Ag₃NbSe₃Te in R3m / WC / calculated direct band gap 1.683 eV
InAlAsSb in Pmm2, +1.2% uniaxial strain along [010] / HSE / calculated direct band gap 0.692 eV
P₂OSeS in P1, in the As₂OSeS lattice / r2SCAN+D3(BJ) (remark: doubtful: the cells may differ in a second way, such as a distortion that only some of them made, so their differences needn't come from the stated change) / calculated direct band gap 1.594 eV
Ba₂Mg₂SeS₃ in Pmm2, uniaxial [001] strain of +2% / GGA-PBEsol / calculated direct band gap 1.940 eV
In₃GaP₃As in Pm, -2.25% (001) biaxial strain / r2SCAN50 / calculated direct band gap 3.557 eV
SnPtS₂TeSe in C2/m, uniaxial [010] strain of -1.2% / r2SCAN+D3(BJ) / calculated direct band gap 1.113 eV
Sr₂PbSe₃ in P3̄m1 / AM05 / calculated direct band gap 1.652 eV
Sn₂TaNbO₇ in Cm, uniaxial [001] strain of +1% / optB86b-vdW / calculated direct band gap 1.940 eV
GaNbO₄ (gallium niobate) in F4̄3m, uniaxial [110] strain of +1.5% / LAK / calculated direct band gap 5.137 eV
Hg₂Zn₄S₃Te₃ in P3m1 / PBEsol0 / calculated direct band gap 0.614 eV
Ag₂NaInI₄ in P2/m, in the K₂NaInI₄ lattice / TPSSh / calculated direct band gap 3.023 eV
La₂WN₄ in Fddd / DSH / calculated direct band gap 2.986 eV
KInW2O8 in P-3m1 / r²SCAN / calculated direct band gap 5.236 eV
BaPdO₃ in P6₃/mmc / GW (G₀W₀@r2SCAN) / calculated direct band gap 3.341 eV
In₃GaSe₃S in R3m, P = 1 GPa / HSE06+D3(BJ) / calculated direct band gap 1.266 eV
half-Heusler TiPtGe, +3% (110) biaxial strain / DSH+SOC / calculated direct band gap 2.021 eV
SnPbSeTe in P63mc / rVV10 (remark: doubtful: the gap is so narrow that the bands may be crossed or inverted) / calculated direct band gap 0.528 eV
BaSnF₄ (barium tetrafluorostannate) in Amm2 / DD-r2SCANH / calculated direct band gap 7.241 eV
wurtzite magnesium selenide in P6₃mc / MN12-SX / calculated direct band gap 3.711 eV; vs experiment: MgSe (zincblende, F-43m): band gap = 4.0 eV
ZnTe (zinc telluride) in P6₄22, +2.25% shear deformation between [0001] and [11̄00] / HLE17 / calculated direct band gap 0.877 eV; vs experiment: unstrained ZnTe (F-43m): band gap = 2.39 eV (2 K)
Mg₃ZnO₄ in P3m1, uniaxial [0001] strain of -2% / LMBJ / calculated direct band gap 4.114 eV
AlB₄N₅ in I4̄m2, P = 5 GPa / HSE / calculated direct band gap 5.109 eV
Pb₆HgTe₇ in I4/mmm / DFT-LDA (remark: doubtful: the gap is so narrow that the bands may be crossed or inverted) / calculated direct band gap 0.534 eV
MgCdS2 in R3m, at 1.5 GPa / r²SCAN / calculated direct band gap 2.489 eV
Ba₂ZnO₃ in Immm, in the Sr₂ZnO₃ lattice / HSE / calculated direct band gap 1.707 eV
cotunnite HfO2 in Pnma, -2% uniaxial strain along [010] / HSEsol / calculated direct band gap 4.637 eV; vs experiment: unstrained HfO2 (monoclinic, P21/c): smallest direct gap = 5.61 eV (powder, 300 K, diffuse reflectance)
SiGe in P2₁, uniaxial [100] strain of -1% / HSE / calculated direct band gap 1.476 eV
CsNaS in P4/nmm / r2SCAN+D3(BJ) / calculated direct band gap 3.158 eV
LiTaIrAl in F-43m, at 12 GPa / r²SCAN / calculated direct band gap 1.561 eV
rutile germanium dioxide in P4₂/mnm, uniaxial [110] strain of -2% / GGA-PBEsol / calculated direct band gap 1.674 eV; vs experiment: unstrained GeO2 (rutile, P42/mnm): band gap = 4.68 eV
FrRb2Ag3Bi2 in R-3m / r²SCAN / calculated direct band gap 1.496 eV
LuVO₄ (lutetium orthovanadate) in I4₁/amd, in the BiVO₄ lattice / HSE / calculated direct band gap 4.312 eV; vs experiment: unstrained LuVO4 (I41/amd): band gap = 3.79 eV (normal-incidence reflectance maximum)